## K3PdF5 (space group P4/mbm)
HSE results
calculated least direct gap: 4.70 eV

## BiAgCs2Br6 double perovskite
HSE results
calculated least direct gap: 3.20 eV
expt.: BiAgCs2Br6 (Fm-3m): smallest direct gap 2.5 eV (film, optical absorption)

## rhombohedral ZrCuCsCl6 (space group R3m)
HSE results
calculated least direct gap: 3.26 eV

## tetragonal BiCs3Br6 (space group P42/m)
HSE results
calculated least direct gap: 4.35 eV

## monoclinic WAlNaO5 (space group Cc)
HSE results
calculated least direct gap: 4.74 eV

## orthorhombic SbF3 (space group Imm2)
HSE06+D3 results
calculated least direct gap: 6.73 eV
density: 4.54 g/cm³
energy above competing phases: 21 meV/atom
expt.: SbF3 (orthorhombic, Ama2): density 4.38 g/cm³ (298 K)

## tetragonal Cd4RbAs3 (space group P4/mmm)
HSE results
calculated least direct gap: 0.62 eV

## tetragonal Sc2Sr3O5I2 (space group I4/mmm)
r2SCAN+rVV10 results
calculated least direct gap: 4.41 eV

## Na2SnP2 (space group Cmc21)
HSE results
calculated least direct gap: 0.92 eV

## rhombohedral ThCaN2 (space group R-3m)
HSE results
calculated least direct gap: 2.24 eV

## monoclinic BiB3SeS5 (space group P21/c)
r2SCAN+rVV10 results
calculated least direct gap: 2.16 eV

## monoclinic TaScS4 (space group P2/m)
HSE results
calculated least direct gap: 0.84 eV

## rhombohedral InYS3 (space group R-3)
HSE results
calculated least direct gap: 2.95 eV

## hexagonal BiSrLi (space group P-6m2)
HSE results
calculated least direct gap: 0.95 eV
density: 5.55 g/cm³
energy above competing phases: 105 meV/atom

## rhombohedral InBiSe3 (space group R3m)
HSE results
calculated least direct gap: 1.27 eV

## monoclinic Na7H2P3O12 (space group Pc)
HSE results
calculated least direct gap: 5.70 eV

## orthorhombic NaSbTeO6 (space group Pnn2)
r²SCAN results
calculated least direct gap: 2.34 eV

## tetragonal Cd3BaO4 (space group I-42m)
HSE results
calculated least direct gap: 1.87 eV

## NaPbSb (space group P63mc)
HSE results
calculated least direct gap: 1.05 eV

## ScF3 (space group P6/mmm)
HSE results
calculated least direct gap: 9.16 eV

## alpha-MoZnO4
r²SCAN results
calculated least direct gap: 3.97 eV
expt.: optical gap 3.96 eV (roughly, as the cut-off of a 2 mm thickness, at an unstated temperature, by optical transmission, on a single crystal)

## orthorhombic PbI2 (space group Pnma)
HSE results
calculated least direct gap: 3.17 eV
expt.: PbI2 (P-3m1): band gap 2.32 eV (298 K, direct)

## orthorhombic WCd2S4Cl2 (space group C222)
HSE results
calculated least direct gap: 2.31 eV

## CdInGaS4 (space group R3m)
r2SCAN+rVV10 results
calculated least direct gap: 0.82 eV
expt.: CdInGaS4 (phase not stated): smallest direct gap 2.85 eV (single crystal, 77 K, optical absorption edge)

## hexagonal BN (space group P-6m2)
HSE results
calculated least direct gap: 5.56 eV
expt.: BN (hexagonal (h-BN), P63/mmc): smallest direct gap 6.4 eV (film, 300 K, photocurrent spectroscopy)

## orthorhombic MoO2F2 (space group Cmcm)
HSE results
calculated least direct gap: 5.50 eV

## trigonal SnLi2I6 (space group P-31m)
HSE results
calculated least direct gap: 1.53 eV

## tetragonal ZnAs2 (space group I4122)
HSE results
calculated least direct gap: 1.54 eV
expt.: ZnAs2 (P21/c): band gap 0.92 eV

## tetragonal MnSmSbO (space group P4/nmm)
HSE results
remark: 4f levels left out
calculated least direct gap: 1.45 eV

## RbHIBr (space group R3m)
HSE results
calculated least direct gap: 5.16 eV

## rhombohedral InScRb2O4 (space group R-3m)
HSE results
calculated least direct gap: 4.19 eV

## rhombohedral NaSeCN (space group R3m)
HSE results
calculated least direct gap: 4.41 eV